Simulation summary

1. UO3 (space group Pm-3m): HSE calculated least direct gap 3.63 eV, calculated band gap with spin-orbit coupling 2.39 eV; vs measured: band gap = 2.17 eV (experimental value quoted from Idriss); UO3 (P21): band gap = 2.17 eV (experimental value quoted from Idriss)
2. BaSnTeS (space group P4mm, no. 99): HSE calculated least direct gap 0.86 eV
3. LiSbF4 (space group P21, no. 4): GGA-PBEsol calculated least direct gap 4.62 eV
4. Ba2CdBr6 (space group P-62m, no. 189): r2SCAN+rVV10 calculated least direct gap 2.64 eV